Computed values

With r2SCAN+D3(BJ), we obtain for ordered Ga0.5Al0.5Te0.125Se0.875 (P3m1) ((0001) biaxial strain, ε = -1.5%) a unit-cell edge length a of 3.731 Å, a unit-cell parameter c of 32.92 Å, a ρ_calc of 4.464 g cm⁻³, an average distance from each atom to its closest neighbor of 2.449 Å, a minimum first-shell distance around Ga of 2.415 Å and a distance from Ga to its farthest first-shell neighbor of 2.575 Å.
With DFT (r2SCAN), we obtain for ordered OsSbTe0.5S0.5 (P-1) (uniaxially strained by -3.6% along [010]) a unit-cell edge length a of 6.436 Å, a unit-cell edge length b of 6.243 Å, a unit-cell parameter c of 6.505 Å, a ρ_calc of 10.71 g cm⁻³, an average distance from each atom to its closest neighbor of 2.496 Å and a minimum first-shell distance around Os of 2.349 Å.
With DFT (r2SCAN), we obtain for FeSi-type CrSi a unit-cell edge length a of 4.558 Å, a ρ_calc of 5.618 g cm⁻³, an average distance from each atom to its closest neighbor of 2.283 Å, a minimum first-shell distance around Cr of 2.283 Å and a distance from Cr to its farthest first-shell neighbor of 2.796 Å. In the lab, it shows a = 4.629 Å (B20 (FeSi type), X-ray diffraction) and a density of 5.43 g/cm³ (cubic, theoretical density).
With hybrid DFT (HSE06), we obtain for InGaS3 (P6_1) a unit-cell edge length a of 6.789 Å, a unit-cell parameter c of 18.14 Å, a ρ_calc of 3.863 g cm⁻³, an average distance from each atom to its closest neighbor of 2.312 Å, a minimum first-shell distance around Ga of 2.250 Å and a distance from Ga to its farthest first-shell neighbor of 2.318 Å. When it is measured, a = 6.6, c = 17.9 Å (hexagonal, single crystal, 100 K, single-crystal X-ray diffraction).
With DFT (r2SCAN), we obtain for V (Im-3m) (-1% biaxial strain in the (111) plane) a unit-cell edge length a of 2.980 Å, a ρ_calc of 6.398 g cm⁻³, an average distance from each atom to its closest neighbor of 2.565 Å, a minimum first-shell distance around V of 2.565 Å, a distance from V to its farthest first-shell neighbor of 2.625 Å and a strain along the (111) plane normal of 1.606 %. In the lab, unstrained V (bcc, Im-3m) shows a = 3.03 Å and a density of 6.1 g/cm³.
Calculations on CH4N2Se (Pmc2_1) with HSE06+D3 yield a unit-cell edge length a of 8.745 Å, a unit-cell edge length b of 5.698 Å, a ρ_calc of 2.127 g cm⁻³, an average distance from each atom to its closest neighbor of 1.160 Å, a minimum first-shell distance around H of 1.012 Å and a distance from H to its farthest first-shell neighbor of 1.017 Å.
Calculations on LiAg2TaSe4 (P-42m) with DFT (r2SCAN) yield a unit-cell edge length a of 6.144 Å, a unit-cell parameter c of 6.370 Å, a ρ_calc of 4.968 g cm⁻³ and an average distance from each atom to its closest neighbor of 2.510 Å.
With DFT (r2SCAN), we obtain for TaW5Mo (Fmm2) ((001) biaxial strain, ε = -1.5%) a unit-cell edge length a of 3.131 Å, a unit-cell edge length b of 4.443 Å, a unit-cell parameter c of 31.87 Å, a ρ_calc of 17.92 g cm⁻³, an average distance from each atom to its closest neighbor of 2.718 Å and a minimum first-shell distance around Ta of 2.718 Å.
With hybrid DFT (HSE06), we obtain for AgAlSe2 (P4_2/m) a unit-cell edge length a of 6.510 Å, a unit-cell parameter c of 6.151 Å, a ρ_calc of 3.730 g cm⁻³ and an average distance from each atom to its closest neighbor of 2.434 Å. As measured, AgAlSe2 (chalcopyrite, I-42d) has a density of 5.07 g/cm³ (X-ray).
With DFT (r2SCAN), we obtain for TiRh4Zn2Ge (P4/mmm) (P4/mmm atomic arrangement with 100% mixed pairs) a unit-cell edge length a of 4.214 Å, a unit-cell parameter c of 6.124 Å, a ρ_calc of 10.12 g cm⁻³ and an average distance from each atom to its closest neighbor of 2.592 Å.
Calculations on Cs2AuBi (Cmcm) (+1.5% biaxial strain in the (001) plane) with hybrid DFT (HSE06) yield a unit-cell edge length a of 12.12 Å, a unit-cell edge length b of 8.230 Å, a unit-cell parameter c of 7.379 Å, a ρ_calc of 6.060 g cm⁻³, an average distance from each atom to its closest neighbor of 3.251 Å and a minimum first-shell distance around Bi of 2.749 Å.
Calculations on Ge4RuP4 (P1) (-2.25% uniaxial strain along [100]) with hybrid DFT (HSE06) yield a unit-cell edge length a of 4.950 Å, a unit-cell edge length b of 5.774 Å, a unit-cell parameter c of 6.345 Å, a ρ_calc of 5.350 g cm⁻³, an average distance from each atom to its closest neighbor of 2.328 Å and a minimum first-shell distance around P of 2.288 Å.
With DFT (r2SCAN), we obtain for TlSe-type In0.5Ga0.5Se (uniaxially strained by +2.4% along [110]) a unit-cell edge length a of 8.182 Å, a unit-cell parameter c of 6.313 Å, a ρ_calc of 5.385 g cm⁻³, an average distance from each atom to its closest neighbor of 2.613 Å, a minimum first-shell distance around In of 3.157 Å and a distance from In to its farthest first-shell neighbor of 3.482 Å. In the lab, unstrained In0.5Ga0.5Se (I4/mcm) shows a = 8.051, c = 6.317 Å (X-ray diffraction).
Calculations on TiSn4S8Se2 (C2/m) with r2SCAN+D3(BJ) yield a unit-cell edge length a of 22.63 Å, a unit-cell edge length b of 3.638 Å, a unit-cell parameter c of 8.672 Å, a ρ_calc of 4.503 g cm⁻³, an average distance from each atom to its closest neighbor of 2.543 Å and a conventional unit cell angle β of 104.6 degrees.
With hybrid DFT (HSE06), we obtain for AlGeTaO6 (P42nm) (+3% uniaxial strain along [001]) a unit-cell edge length a of 4.476 Å, a unit-cell parameter c of 9.032 Å, a ρ_calc of 6.912 g cm⁻³, an average distance from each atom to its closest neighbor of 1.913 Å, a minimum first-shell distance around Ge of 1.895 Å and a distance from Ge to its farthest first-shell neighbor of 1.922 Å.
Calculations on Co4AsP3S4 (Cm) with DFT (r2SCAN) yield a unit-cell edge length a of 8.945 Å, a unit-cell edge length b of 6.790 Å, a unit-cell parameter c of 7.016 Å, a ρ_calc of 5.356 g cm⁻³, an average distance from each atom to its closest neighbor of 2.209 Å and a conventional unit cell angle β of 129.3 degrees.
Calculations on Cs2NaFeClF5 (I4mm) with hybrid DFT (HSE06) yield a unit-cell edge length a of 6.483 Å, a unit-cell parameter c of 9.304 Å, a ρ_calc of 4.035 g cm⁻³ and an average distance from each atom to its closest neighbor of 2.283 Å.
With DFT (r2SCAN), we obtain for Y6As5S (C2/m) ((001) biaxial strain, ε = +2%) a unit-cell edge length a of 7.218 Å, a unit-cell edge length b of 12.50 Å, a unit-cell parameter c of 7.001 Å, a ρ_calc of 5.262 g cm⁻³, an average distance from each atom to its closest neighbor of 2.908 Å and a minimum first-shell distance around Y of 2.901 Å.
Calculations on ordered SrMg0.25Zn0.75Ge (Imm2) with DFT (r2SCAN) yield a unit-cell edge length a of 4.410 Å, a unit-cell edge length b of 17.88 Å, a unit-cell parameter c of 7.661 Å, a ρ_calc of 4.737 g cm⁻³ and an average distance from each atom to its closest neighbor of 2.799 Å.
Calculations on TiNb4 (I4/m) with DFT (r2SCAN) yield a unit-cell edge length a of 7.344 Å, a unit-cell parameter c of 3.300 Å, a ρ_calc of 7.827 g cm⁻³, an average distance from each atom to its closest neighbor of 2.810 Å, a minimum first-shell distance around Ti of 2.889 Å and a distance from Ti to its farthest first-shell neighbor of 3.300 Å.
Calculations on C14H8O2 (P2_1/c) (at a pressure of 0.5 GPa) with HSE06+D3 yield a unit-cell edge length a of 7.701 Å, a unit-cell edge length b of 3.868 Å, a unit-cell parameter c of 15.53 Å, a ρ_calc of 1.530 g cm⁻³, an average distance from each atom to its closest neighbor of 1.156 Å and a minimum first-shell distance around O of 1.224 Å.
With DFT (r2SCAN), we obtain for ordered Cs0.5K0.5GeAs (P3m1) a unit-cell edge length a of 3.949 Å, a unit-cell parameter c of 13.00 Å, a ρ_calc of 4.417 g cm⁻³ and an average distance from each atom to its closest neighbor of 2.858 Å.
Calculations on Zr3TaC2N2 (R-3m) ((0001) biaxial strain, ε = -1%) with DFT (r2SCAN) yield a unit-cell edge length a of 3.210 Å, a unit-cell parameter c of 32.00 Å, a ρ_calc of 8.838 g cm⁻³, an average distance from each atom to its closest neighbor of 2.269 Å, a minimum first-shell distance around Zr of 2.278 Å and a distance from Zr to its farthest first-shell neighbor of 2.319 Å.
Calculations on Rb2Li2ZrTe4 (C222) with DFT-PBEsol yield a unit-cell edge length a of 6.585 Å, a unit-cell edge length b of 14.39 Å, a unit-cell parameter c of 6.571 Å, a ρ_calc of 4.195 g cm⁻³ and an average distance from each atom to its closest neighbor of 2.983 Å.
With DFT (r2SCAN), we obtain for PdIn2F5 (P4/mmm) a unit-cell edge length a of 5.939 Å, a unit-cell parameter c of 4.236 Å, a ρ_calc of 4.791 g cm⁻³, an average distance from each atom to its closest neighbor of 2.234 Å, a minimum first-shell distance around F of 1.962 Å and a distance from F to its farthest first-shell neighbor of 2.118 Å.
Calculations on Si9C7 (P3m1) (at 2 GPa) with r2SCAN+rVV10 yield a unit-cell edge length a of 2.815 Å, a unit-cell parameter c of 25.59 Å, a ρ_calc of 3.184 g cm⁻³, an average distance from each atom to its closest neighbor of 1.876 Å, a minimum first-shell distance around C of 1.537 Å and a distance from C to its farthest first-shell neighbor of 1.905 Å.
Calculations on MgZnBiSbN4 (Pc) ((001) biaxial strain, ε = +1%) with DFT (r2SCAN) yield a unit-cell edge length a of 5.628 Å, a unit-cell edge length b of 5.897 Å, a unit-cell parameter c of 9.122 Å, a ρ_calc of 6.638 g cm⁻³, an average distance from each atom to its closest neighbor of 2.062 Å and a minimum first-shell distance around Sb of 1.992 Å.
Calculations on C8H6O4S2W (P-1) (at a pressure of 3 GPa) with HSE06+D3 yield a unit-cell edge length a of 6.497 Å, a unit-cell edge length b of 7.007 Å, a unit-cell parameter c of 11.69 Å, a ρ_calc of 2.875 g cm⁻³, an average distance from each atom to its closest neighbor of 1.238 Å and a minimum first-shell distance around O of 1.144 Å. In experiments on C8H6O4S2W (P-1), a = 6.878, b = 7.6, c = 12.318 Å (single crystal, 100 K, single-crystal X-ray diffraction, on the paper's own axes).
With DFT (r2SCAN), we obtain for AgIn5 (Cmmm) ((100) biaxial strain, ε = +1.6%) a unit-cell edge length a of 4.470 Å, a unit-cell edge length b of 14.29 Å, a unit-cell parameter c of 4.634 Å, a ρ_calc of 7.652 g cm⁻³, an average distance from each atom to its closest neighbor of 3.192 Å and a minimum first-shell distance around Ag of 3.173 Å.
Calculations on ordered Sc0.5In0.25Al0.25N (Cm) with DFT-PBEsol yield a unit-cell edge length a of 10.40 Å, a unit-cell edge length b of 3.134 Å, a unit-cell parameter c of 5.402 Å, a ρ_calc of 5.502 g cm⁻³, an average distance from each atom to its closest neighbor of 2.155 Å and a conventional unit cell angle β of 99.47 degrees.
Calculations on ordered Si0.5Sn0.5 (Cm) with DFT (r2SCAN) yield a unit-cell edge length a of 11.70 Å, a unit-cell edge length b of 4.236 Å, a unit-cell parameter c of 14.24 Å, a ρ_calc of 4.145 g cm⁻³, an average distance from each atom to its closest neighbor of 2.504 Å and a conventional unit cell angle β of 91.20 degrees.
With DFT (r2SCAN), we obtain for Ir2Ni (P-3m1) ((11-20) biaxial strain, ε = -0.75%) a unit-cell edge length a of 2.669 Å, a unit-cell parameter c of 6.287 Å, a ρ_calc of 18.86 g cm⁻³, an average distance from each atom to its closest neighbor of 2.549 Å, a minimum first-shell distance around Ir of 2.549 Å and a distance from Ir to its farthest first-shell neighbor of 2.708 Å.